Calculated properties

Compound	Symmetry	System	Theory	Remark	Result	experiment
FeIr2Zn	No. 123	+1% isotropic strain within the (001) plane	DFT-PBEsol	-	magnetic moment 0.00 μB per atom	-
niobium monosulfide (NbS)	No. 187	uniaxial strain ε = +1.5% along [1-100]	DFT-HSE06	-	theoretical band gap 0.00 eV	-
CaCu4O4Sr	No. 119	shear strain of +4.5% between the [100] and [001] directions	DFT-HSE06	-	mean distance to the nearest neighbour 1.948 Å	-
H8N2S2Si4	No. 15	-	r2SCAN+rVV10	-	mean distance from the Si site to its 2 nearest neighbours 1.481 Å	-
LiNbO3-type MgTiO3	R3c	+1.5% uniaxial strain along [1-100]	DD-RSH-CAM	-	theoretical smallest direct gap 6.827 eV	unstrained MgTiO3 (geikielite, R-3): band gap 3.7 eV
NiAs-type chromium monotelluride	-	-	DFT (LDA)	-	magnetic moment 1.44 μB per atom	saturation moment per atom 1.25 μB (0 K)
Al4As4InP	No. 160	-	DFT (LDA)	-	volume 23.1 Å³ per atom	-
LiAgSO4	I-4	-	B1WC	-	theoretical band gap 4.48 eV	-
stannite Cu2HgSe4Sn	-	-	DFT-HSE06	-	theoretical smallest direct gap 0.321 eV	band gap 0.17 eV (stannite, 300 K, direct)
Cd8S6TeSe	Pm	-	SevenNet-0 (machine-learned potential)	-	volume 27.8 Å³ per atom	-
AgPdSc2	No. 225	-	WC	-	elastic constant C44 44.94 GPa; Poisson's ratio (Hill average) 0.360; longitudinal speed of sound in a polycrystal 4.812 km/s; transverse speed of sound in a polycrystal 2.253 km/s; elastic Debye temperature 286.3 K	-
technetium hexafluoride (TcF6)	No. 148	-	HSE06+D3(BJ)	-	volume 14.9 Å³ per atom	-
La2MgO5Sr	No. 71	-	DD-r2SCANH	-	theoretical smallest direct gap 5.235 eV	-
CsLuCl2Br2	R3m	-	DFT-PBEsol	doubtful	electron effective mass 0.34 electron masses	-
Ni3Sn4	No. 12	uniaxial strain ε = -1.2% along [100]	DFT-r2SCAN	-	volume 17.6 Å³ per atom	unstrained Ni3Sn4 (C2/m): volume 17.86 Å³/atom (diffraction)
CaS2Sc	No. 166	-	DFT-r2SCAN	-	elastic constant C13 51.99 GPa; elastic constant C33 144.2 GPa; elastic constant C44 70.49 GPa; Poisson's ratio (Hill average) 0.216; longitudinal speed of sound in a polycrystal 7.127 km/s; transverse speed of sound in a polycrystal 4.289 km/s	-
C10H8I2N2Pt	No. 15	under an applied pressure of 4 GPa	optB88-vdW	doubtful	electron effective mass 2.50 electron masses	-
AuCoNa2O4	No. 6	under an applied pressure of 8 GPa	LMBJ	-	magnetic moment 0.00 μB per atom	-
Ge4Mn2SeTe5	No. 12	-	DFT-PBEsol	not the ground state	volume 23.9 Å³ per atom	-
S2Se4Sn2Ta	No. 12	-	rev-vdW-DF2	-	volume 24.4 Å³ per atom	-
IrMgSc2	No. 123	-0.5% isotropic strain within the (110) plane	DFT-HSE06	-	theoretical band gap 0.00 eV	-
Ga2O6Sn7	No. 12	-	DFT-PBEsol	-	volume 17.6 Å³ per atom	-
AgCdY2	No. 123	+3.6% isotropic strain within the (001) plane	DFT-r2SCAN	-	theoretical band gap 0.00 eV	-
BaSrCuAsO	P-1	-	DFT-r2SCAN	doubtful: a label or description may not fit the structure that was computed	theoretical band gap 0.81 eV	-